First-principles data

Cu3NbTeSe3 [R3m], temperature: 300
functional: Boltzmann equation in PET-MAD, on a structure that the potential relaxed and DFT didn't
off-diagonal share of the lattice thermal conductivity at room temperature in an MLIP-based BTE calculation: 1.26 %
MLIP-BTE ratio of four-phonon to total scattering for heat-conducting modes at room temperature: 10.4 %
κ-weighted median phonon MFP (MLIP, BTE, 300 K): 97.0 nm
a-axis lattice thermal conductivity at room temperature (BTE, machine-learned potential): 5.30 W/mK
bb component of the lattice thermal conductivity tensor at room temperature (BTE with MLIP force constants): 5.30 W/mK
κL along c at room temperature (MLIP-BTE): 5.32 W/mK

Zn3P2O8 [C2/c, no. 15], temperature: 300
functional: Boltzmann equation in PET-MAD, on a structure that the potential relaxed and DFT didn't
off-diagonal share of the lattice thermal conductivity at room temperature in an MLIP-based BTE calculation: 16.43 %
MLIP-BTE ratio of four-phonon to total scattering for heat-conducting modes at room temperature: 25.3 %
κ-weighted median phonon MFP (MLIP, BTE, 300 K): 14.0 nm
a-axis lattice thermal conductivity at room temperature (BTE, machine-learned potential): 1.97 W/mK
bb component of the lattice thermal conductivity tensor at room temperature (BTE with MLIP force constants): 2.19 W/mK
κL along c at room temperature (MLIP-BTE): 1.71 W/mK

BaPbHf2B4O12 [P-1, no. 2], temperature: 300
functional: Boltzmann equation in PET-MAD, on a structure that the potential relaxed and DFT didn't
off-diagonal share of the lattice thermal conductivity at room temperature in an MLIP-based BTE calculation: 36.07 %
MLIP-BTE ratio of four-phonon to total scattering for heat-conducting modes at room temperature: 16.1 %
κ-weighted median phonon MFP (MLIP, BTE, 300 K): 2.2 nm
a-axis lattice thermal conductivity at room temperature (BTE, machine-learned potential): 1.61 W/mK
bb component of the lattice thermal conductivity tensor at room temperature (BTE with MLIP force constants): 1.46 W/mK
κL along c at room temperature (MLIP-BTE): 1.01 W/mK

Zn2W3O8 [P63mc, no. 186], temperature: 300
functional: Boltzmann equation in PET-MAD, on a structure that the potential relaxed and DFT didn't
off-diagonal share of the lattice thermal conductivity at room temperature in an MLIP-based BTE calculation: 2.00 %
MLIP-BTE ratio of four-phonon to total scattering for heat-conducting modes at room temperature: 4.0 %
κ-weighted median phonon MFP (MLIP, BTE, 300 K): 77.7 nm
a-axis lattice thermal conductivity at room temperature (BTE, machine-learned potential): 14.82 W/mK
bb component of the lattice thermal conductivity tensor at room temperature (BTE with MLIP force constants): 14.82 W/mK
κL along c at room temperature (MLIP-BTE): 7.52 W/mK

Al2SiO5 [P-1, no. 2], temperature: 300
functional: Boltzmann equation in PET-MAD, on a structure that the potential relaxed and DFT didn't
off-diagonal share of the lattice thermal conductivity at room temperature in an MLIP-based BTE calculation: 3.93 %
MLIP-BTE ratio of four-phonon to total scattering for heat-conducting modes at room temperature: 2.1 %
κ-weighted median phonon MFP (MLIP, BTE, 300 K): 61.3 nm
a-axis lattice thermal conductivity at room temperature (BTE, machine-learned potential): 19.95 W/mK
bb component of the lattice thermal conductivity tensor at room temperature (BTE with MLIP force constants): 21.99 W/mK
κL along c at room temperature (MLIP-BTE): 22.06 W/mK
lab value: Al2SiO5 (sillimanite, Pnma): thermal conductivity = 9.092 W/(m K) (298 K), thermal conductivity = 9.1 W/(m K) (dense, approximate)

LiCdSb [Pbca, no. 61], temperature: 300
functional: Boltzmann equation in PET-MAD, on a structure that the potential relaxed and DFT didn't
off-diagonal share of the lattice thermal conductivity at room temperature in an MLIP-based BTE calculation: 13.00 %
MLIP-BTE ratio of four-phonon to total scattering for heat-conducting modes at room temperature: 11.0 %
κ-weighted median phonon MFP (MLIP, BTE, 300 K): 25.1 nm
a-axis lattice thermal conductivity at room temperature (BTE, machine-learned potential): 1.34 W/mK
bb component of the lattice thermal conductivity tensor at room temperature (BTE with MLIP force constants): 1.08 W/mK
κL along c at room temperature (MLIP-BTE): 0.99 W/mK
lab value: LiCdSb (F-43m): thermal conductivity = 3.2 W/(m K) (polycrystal, 303 K, less the electrons' part, laser flash)

Sr4Cu2O7 [P21/c, no. 14], temperature: 300
functional: Boltzmann equation in PET-MAD, on a structure that the potential relaxed and DFT didn't
off-diagonal share of the lattice thermal conductivity at room temperature in an MLIP-based BTE calculation: 11.96 %
MLIP-BTE ratio of four-phonon to total scattering for heat-conducting modes at room temperature: 7.7 %
κ-weighted median phonon MFP (MLIP, BTE, 300 K): 25.9 nm
a-axis lattice thermal conductivity at room temperature (BTE, machine-learned potential): 3.92 W/mK
bb component of the lattice thermal conductivity tensor at room temperature (BTE with MLIP force constants): 2.95 W/mK
κL along c at room temperature (MLIP-BTE): 3.17 W/mK

CaCo2GeO6 [C2/m, no. 12], temperature: 300
functional: Boltzmann equation in PET-MAD, on a structure that the potential relaxed and DFT didn't
off-diagonal share of the lattice thermal conductivity at room temperature in an MLIP-based BTE calculation: 1.50 %
MLIP-BTE ratio of four-phonon to total scattering for heat-conducting modes at room temperature: 3.7 %
κ-weighted median phonon MFP (MLIP, BTE, 300 K): 32.3 nm
a-axis lattice thermal conductivity at room temperature (BTE, machine-learned potential): 21.31 W/mK
bb component of the lattice thermal conductivity tensor at room temperature (BTE with MLIP force constants): 19.93 W/mK
κL along c at room temperature (MLIP-BTE): 7.68 W/mK